DFT results

rutile ZnF2 (P42/mnm) was studied in PBE, where its calculated smallest direct gap equals 3.618 eV. As measured, it has a band gap of 7.0 eV. Within HSE06@PBE, ZnSiO3 (Cm) is found to have a calculated smallest direct gap of 2.741 eV. Within HSE06, Al2SeS (No. 187) (on the lattice of Ga2SeS) is found to have a calculated smallest direct gap of 2.968 eV. Sc2BN3 (P63mc) was studied in TASK, where its calculated smallest direct gap equals 3.157 eV. alpha-LiSiNO (-1.2% uniaxial strain along [010]) was studied in vdW-DF-C09, where its calculated smallest direct gap equals 5.664 eV. Within HSEsol, Mo4Se7Te (No. 6) (+3% biaxial strain in the (001) plane) is found to have a calculated smallest direct gap of 1.450 eV. Within HSE06@PBE, tin(IV) nitride (No. 159) is found to have a calculated smallest direct gap of 1.455 eV. As measured, Sn3N4 (Fd-3m) has a band gap of 1.6 eV (powder, soft X-ray absorption and emission spectroscopy). SnPbO2 (No. 129) (-1.6% biaxial strain in the (001) plane) was studied in HSE06@PBE, where its calculated smallest direct gap equals 2.660 eV. Sn2CdZnO6 (No. 146) (+2.4% uniaxial strain along [0001]) was studied in LDA, where its calculated smallest direct gap equals 1.389 eV. Within HSE06@PBE, niobium(IV) oxide (No. 88) is found to have a calculated smallest direct gap of 1.381 eV. PbSe (Cmcm) was studied in HSE06@PBE, where its calculated smallest direct gap equals 1.246 eV. As measured, PbSe (rocksalt, Fm-3m) has a smallest direct gap of 0.29 eV (300 K). cubic calcium titanium oxide (at 1.5 GPa) was studied in PBE, where its calculated smallest direct gap equals 2.360 eV. In the lab, CaTiO3 (orthorhombic perovskite, Pnma) at ambient pressure shows a smallest direct gap of 3.5 eV (Gamma-Gamma, approximate). Within HSE06, Ti2ZrHfSe8 (No. 89) is found to have a calculated smallest direct gap of 0.531 eV. rutile GeO2 (P42/mnm) (+2.25% biaxial strain in the (001) plane, other dimensions held) was studied in HSE06, where its calculated smallest direct gap equals 2.323 eV. Measurements on unstrained GeO2 (rutile, P42/mnm) find a band gap of 4.68 eV (10 K, optical absorption). Sc3BiSe2Te4 (No. 160) was studied in optB88-vdW, where its calculated smallest direct gap equals 0.689 eV. A sheet of AuCl (on the lattice of AuBr) was studied in PBE, where its calculated smallest direct gap equals 2.252 eV. Within PBE0@PBE, calcium carbodiimide (No. 166) (+1% biaxial strain in the (0001) plane, other dimensions held) is found to have a calculated smallest direct gap of 6.344 eV. Cd4STe2Se (No. 25) was studied in HSE06, where its calculated smallest direct gap equals 1.035 eV. Within rev-vdW-DF2, PtNa2O2 (No. 71) (+1% uniaxial strain along [001]) is found to have a calculated smallest direct gap of 1.954 eV. monoclinic caustic soda (+2% biaxial strain in the (001) plane) was studied in PBEsol, where its calculated smallest direct gap equals 2.926 eV. Within PBE0, Al2MgS2Se2 (No. 109) is found to have a calculated smallest direct gap of 3.345 eV. Within HSE06@PBE, NbTaNa2O6 (No. 225) is found to have a calculated smallest direct gap of 3.748 eV. Mg6S2Se3Te (No. 156) was studied in PBE0+D3(BJ), where its calculated smallest direct gap equals 3.150 eV. GaY5N6 (Amm2) was studied in HSE06@PBE, where its calculated smallest direct gap equals 1.626 eV.